Calculated properties

Calculations on PdSBr (space group C2/m) with HSE06 yield a computed direct gap E_g,dir of 1.818 eV. Calculations on LaYGeN2O2 (space group P3m1) with HSE06 yield a computed direct gap E_g,dir of 2.768 eV and a reciprocal of the direction-averaged inverse hole effective mass of 2.056 mₑ. Calculations on rhombohedral AgBiSe2 (space group R-3m) (at 1.5 GPa) with HSE06 yield a computed direct gap E_g,dir of 1.491 eV and a 50th-percentile optical transition energy of 3.204 eV. Calculations on Rb2CaMn2Te4 (space group C2/m) with HSE06 yield a computed direct gap E_g,dir of 2.867 eV and a largest single-site spin moment (m_max) of 4.428 μ_B. Calculations on SrWO4 (space group P2/c) (+3% [001] uniaxial strain) with HSE06 yield a computed direct gap E_g,dir of 4.805 eV. With HSE06, we obtain for GaSe2 (space group P1) (+2.4% [100] uniaxial strain) a computed direct gap E_g,dir of 1.575 eV and a reciprocal of the direction-averaged inverse hole effective mass of 0.908 mₑ. With RS-DDH, we obtain for CaSnCl4 (space group C2/m) a computed direct gap E_g,dir of 4.804 eV. Calculations on Ge2As2Te5 (space group P-3m1) with rev-vdW-DF2 yield a computed direct gap E_g,dir of 0.374 eV. Calculations on RbCaH3 (space group Pm-3m) (+2.4% biaxial strain in (001), no Poisson relaxation) with HSE06 yield a computed direct gap E_g,dir of 4.480 eV, an E(ε) − E(0) of 4.316 meV atom⁻¹ and a half-trace of the in-plane stress tensor (compression negative) of 1.390 GPa. With HSE06, we obtain for Ca3In2O5Se (space group P4/mmm) a computed direct gap E_g,dir of 2.216 eV. Calculations on GeC (space group P6_3/mmc) (-1.2% [0001] uniaxial strain) with LDA (remark: doubtful: the gap is so narrow that the bands may be crossed or inverted) yield a computed direct gap E_g,dir of 0.277 eV. Calculations on coesite (SiO2) (space group C2/c) (-2.4% [001] uniaxial strain) with mBJ (remark: doubtful: a label or description may not fit the structure that was computed) yield a computed direct gap E_g,dir of 8.268 eV. As measured, unstrained SiO2 (P42/mnm) has an optical gap of 8.75 eV (single crystal, 290 K, optical absorption threshold). Calculations on Cs2BaSrTe2F2 (space group P4mm) with SCAN0 yield a computed direct gap E_g,dir of 2.703 eV. With r2SCAN+D4, we obtain for C5H5ClIN (space group P21/m) (-2.25% uniaxial strain along [001], other dimensions held) a computed direct gap E_g,dir of 2.423 eV. With PBEsol, we obtain for Ba4Ti3O10 (space group I4/mmm) (in the unit cell of Ba4Ge3O10) a computed direct gap E_g,dir of 1.899 eV. With PBEsol, we obtain for La3YLu2O9 (space group P3m1) (-3% biaxial strain in (10-10), no Poisson relaxation) a computed direct gap E_g,dir of 3.728 eV. With LDA, we obtain for CsMg4SbP2 (space group P4/mmm) a computed direct gap E_g,dir of 0.996 eV. With HSE06, we obtain for In2HfBr2I4 (space group C2/m) (+1.5% isotropic strain within the (100) plane) a computed direct gap E_g,dir of 2.973 eV, an E(ε) − E(0) of 1.052 meV atom⁻¹ and a half-trace of the in-plane stress tensor (compression negative) of 0.233 GPa. Calculations on stannite-type Cu2HgGeS4 (-2% [100] uniaxial strain) with HSE06 yield a computed direct gap E_g,dir of 1.197 eV, an E(ε) − E(0) of 1.287 meV atom⁻¹ and a uniaxial tensile stress (negative in compression) of -1.001 GPa. Experimentally, unstrained Cu2HgGeS4 (high-temperature orthorhombic, Pmn21) has a band gap of 1.6 eV. Calculations on C6H22F4N2Sn (space group P-1) with DSH yield a computed direct gap E_g,dir of 9.256 eV. With HSE06, we obtain for M'-LuTaO4 (-2% isotropic strain within the (100) plane) a computed direct gap E_g,dir of 5.884 eV. With HSE06@PBE, we obtain for PbSi4C5 (space group Cm) a computed direct gap E_g,dir of 1.911 eV. Calculations on hexagonal La2O3 (space group P-3m1) (strained +3% in shear between [1-100] and [0001]) with HSE06 yield a computed direct gap E_g,dir of 5.401 eV, an E(ε) − E(0) of 2.950 meV atom⁻¹ and a τ of 1.919 GPa. In experiments on La2O3 (C-form, Ia-3), the optical gap is 5.6 eV (film, onset of strong absorption, UV absorption edge). With HSE06+D3(BJ), we obtain for InGeS3 (space group C2/m) (at 1 GPa) a computed direct gap E_g,dir of 1.772 eV.